Simulation summary

Calculations on tetragonal Ti₂V₂Zn (I4/mmm) with r²SCAN (remark: metallic, and in good metals electrons carry most of the heat) yield a B/G of 2.23, a longitudinal sound velocity vL of 5.52 km s⁻¹, a transverse speed of sound of 2.93 km s⁻¹, an average elastic wave velocity vm of 3.27 km s⁻¹, a Debye temperature θD of 394 K and a κph,min of 1.0 W/(m K).
Calculations on Sc3AgGa2 (P-3m1) with r²SCAN (remark: metallic, and in good metals electrons carry most of the heat) yield a B/G of 2.52, a longitudinal sound velocity vL of 4.91 km s⁻¹, a transverse speed of sound of 2.50 km s⁻¹, an average elastic wave velocity vm of 2.81 km s⁻¹, a Debye temperature θD of 312 K and a κph,min of 0.77 W/(m K).
When BaSnO3 (Pm-3m) is measured, the transverse speed of sound is 3814 m/s (ceramic, 95% dense, ultrasonic pulse-echo) and the Debye temperature is 497 K (single crystal, calorimetric, flux-grown, undoped). When BaSnO3 (cubic, Pm-3m) is measured, the longitudinal speed of sound is 6150 m/s, or 6.15 km/s (single crystal, 298 K, flux-grown). Calculations on orthorhombic BaSnO₃ (Pnma) with r²SCAN yield a B/G of 2.43, a longitudinal sound velocity vL of 4.17 km s⁻¹, a transverse speed of sound of 2.15 km s⁻¹, an average elastic wave velocity vm of 2.41 km s⁻¹, a Debye temperature θD of 272 K and a κph,min of 0.68 W/(m K).
Calculations on trigonal AlSiAsSe (P3m1) with r2SCAN+rVV10 yield a B/G of 1.64, a longitudinal sound velocity vL of 4.09 km s⁻¹, a transverse speed of sound of 2.37 km s⁻¹, an average elastic wave velocity vm of 2.63 km s⁻¹, a Debye temperature θD of 271 K and a κph,min of 0.59 W/(m K).
With r²SCAN, we obtain for tetragonal MnNi₅Ga₂ (I4/mmm) (remark: metallic, and in good metals electrons carry most of the heat) a B/G of 2.35, a longitudinal sound velocity vL of 5.64 km s⁻¹, a transverse speed of sound of 2.94 km s⁻¹, an average elastic wave velocity vm of 3.29 km s⁻¹, a Debye temperature θD of 433 K and a κph,min of 1.3 W/(m K).
With r2SCAN+rVV10, we obtain for cubic Cs₃SbSe₃ (P2₁3) a B/G of 2.23, a longitudinal sound velocity vL of 2.18 km s⁻¹, a transverse speed of sound of 1.15 km s⁻¹, an average elastic wave velocity vm of 1.29 km s⁻¹, a Debye temperature θD of 111 K and a κph,min of 0.21 W/(m K).
Calculations on monoclinic La₂MnVS₆ (P2₁/c) with r²SCAN yield a B/G of 2.57, a longitudinal sound velocity vL of 5.13 km s⁻¹, a transverse speed of sound of 2.60 km s⁻¹, an average elastic wave velocity vm of 2.91 km s⁻¹, a Debye temperature θD of 314 K and a κph,min of 0.75 W/(m K).
Calculations on orthorhombic La₃Rh (Cmcm) with r²SCAN (remark: metallic, and in good metals electrons carry most of the heat) yield a B/G of 1.93, a longitudinal sound velocity vL of 2.64 km s⁻¹, a transverse speed of sound of 1.46 km s⁻¹, an average elastic wave velocity vm of 1.63 km s⁻¹, a Debye temperature θD of 153 K and a κph,min of 0.31 W/(m K).
Calculations on orthorhombic Cs₂AgF₄ (Cmce) with r²SCAN yield a B/G of 2.60, a longitudinal sound velocity vL of 3.05 km s⁻¹, a transverse speed of sound of 1.53 km s⁻¹, an average elastic wave velocity vm of 1.72 km s⁻¹, a Debye temperature θD of 185 K and a κph,min of 0.44 W/(m K).
With r²SCAN, we obtain for triclinic Pb₂Cu₇(AsO₄)₆ (P1̄) a B/G of 2.22, a longitudinal sound velocity vL of 4.97 km s⁻¹, a transverse speed of sound of 2.64 km s⁻¹, an average elastic wave velocity vm of 2.95 km s⁻¹, a Debye temperature θD of 378 K and a κph,min of 1.1 W/(m K).
Calculations on tetragonal Ti₂IrZn (P4/mmm) with r²SCAN (remark: metallic, and in good metals electrons carry most of the heat) yield a B/G of 3.23, a longitudinal sound velocity vL of 5.10 km s⁻¹, a transverse speed of sound of 2.39 km s⁻¹, an average elastic wave velocity vm of 2.69 km s⁻¹, a Debye temperature θD of 325 K and a κph,min of 0.90 W/(m K).
With r2SCAN+rVV10, we obtain for C4H6O2N2 (P21/c) a B/G of 2.20, a longitudinal sound velocity vL of 4.62 km s⁻¹, a transverse speed of sound of 2.46 km s⁻¹, an average elastic wave velocity vm of 2.75 km s⁻¹, a Debye temperature θD of 411 K and a κph,min of 1.3 W/(m K).
With r²SCAN, we obtain for rhombohedral Sc₃Pd₂Zn₇ (R3̄m) (remark: metallic, and in good metals electrons carry most of the heat) a B/G of 2.53, a longitudinal sound velocity vL of 4.82 km s⁻¹, a transverse speed of sound of 2.45 km s⁻¹, an average elastic wave velocity vm of 2.75 km s⁻¹, a Debye temperature θD of 323 K and a κph,min of 0.84 W/(m K).
With r²SCAN, we obtain for orthorhombic W₂Mo₃Si₃ (Ibam) (remark: metallic, and in good metals electrons carry most of the heat) a B/G of 2.00, a longitudinal sound velocity vL of 6.45 km s⁻¹, a transverse speed of sound of 3.53 km s⁻¹, an average elastic wave velocity vm of 3.94 km s⁻¹, a Debye temperature θD of 484 K and a κph,min of 1.3 W/(m K).
Calculations on tetragonal BaPtIn₃ (I4mm) with r²SCAN (remark: metallic, and in good metals electrons carry most of the heat) yield a B/G of 2.53, a longitudinal sound velocity vL of 3.29 km s⁻¹, a transverse speed of sound of 1.67 km s⁻¹, an average elastic wave velocity vm of 1.88 km s⁻¹, a Debye temperature θD of 186 K and a κph,min of 0.41 W/(m K).
Measurements on TiNiSn (F-43m) find a Debye temperature of 417 K (calorimetric, low-temperature specific heat). Calculations on half-Heusler TiNiSn with r²SCAN yield a B/G of 1.79, a longitudinal sound velocity vL of 5.74 km s⁻¹, a transverse speed of sound of 3.25 km s⁻¹, an average elastic wave velocity vm of 3.61 km s⁻¹, a Debye temperature θD of 417 K and a κph,min of 1.0 W/(m K).
Calculations on orthorhombic Ba₃Ag₃In₈ (Immm) with r²SCAN (remark: metallic, and in good metals electrons carry most of the heat) yield a B/G of 1.78, a longitudinal sound velocity vL of 3.22 km s⁻¹, a transverse speed of sound of 1.83 km s⁻¹, an average elastic wave velocity vm of 2.03 km s⁻¹, a Debye temperature θD of 199 K and a κph,min of 0.42 W/(m K).
With r²SCAN, we obtain for hexagonal Ir₉In₅B₄ (P6̄2m) (remark: metallic, and in good metals electrons carry most of the heat) a B/G of 2.27, a longitudinal sound velocity vL of 4.73 km s⁻¹, a transverse speed of sound of 2.49 km s⁻¹, an average elastic wave velocity vm of 2.78 km s⁻¹, a Debye temperature θD of 332 K and a κph,min of 0.87 W/(m K).
Calculations on Cu5AgAu6 (Immm) with r²SCAN (remark: metallic, and in good metals electrons carry most of the heat) yield a B/G of 5.28, a longitudinal sound velocity vL of 3.58 km s⁻¹, a transverse speed of sound of 1.39 km s⁻¹, an average elastic wave velocity vm of 1.58 km s⁻¹, a Debye temperature θD of 190 K and a κph,min of 0.58 W/(m K).
Calculations on orthorhombic Ba₂Ta₂O₇ (Imma) with r²SCAN yield a B/G of 1.77, a longitudinal sound velocity vL of 5.99 km s⁻¹, a transverse speed of sound of 3.40 km s⁻¹, an average elastic wave velocity vm of 3.78 km s⁻¹, a Debye temperature θD of 458 K and a κph,min of 1.2 W/(m K).
Calculations on Mn5Co6Sb (Immm) with r²SCAN (remark: metallic, and in good metals electrons carry most of the heat) yield a B/G of 1.73, a longitudinal sound velocity vL of 6.35 km s⁻¹, a transverse speed of sound of 3.63 km s⁻¹, an average elastic wave velocity vm of 4.03 km s⁻¹, a Debye temperature θD of 523 K and a κph,min of 1.4 W/(m K).
Calculations on tetragonal Ga₂Te₅ (I4/m) with r2SCAN+rVV10 yield a B/G of 1.13, a longitudinal sound velocity vL of 2.96 km s⁻¹, a transverse speed of sound of 1.88 km s⁻¹, an average elastic wave velocity vm of 2.07 km s⁻¹, a Debye temperature θD of 195 K and a κph,min of 0.38 W/(m K).
With r²SCAN, we obtain for tetragonal ZrNi₂Rh (P4/mmm) (remark: metallic, and in good metals electrons carry most of the heat) a B/G of 2.05, a longitudinal sound velocity vL of 5.86 km s⁻¹, a transverse speed of sound of 3.18 km s⁻¹, an average elastic wave velocity vm of 3.55 km s⁻¹, a Debye temperature θD of 442 K and a κph,min of 1.2 W/(m K).
With r2SCAN+rVV10, we obtain for CrP2Se6 (R3) (remark: metallic, and in good metals electrons carry most of the heat) a B/G of 1.82, a longitudinal sound velocity vL of 2.98 km s⁻¹, a transverse speed of sound of 1.68 km s⁻¹, an average elastic wave velocity vm of 1.87 km s⁻¹, a Debye temperature θD of 192 K and a κph,min of 0.42 W/(m K).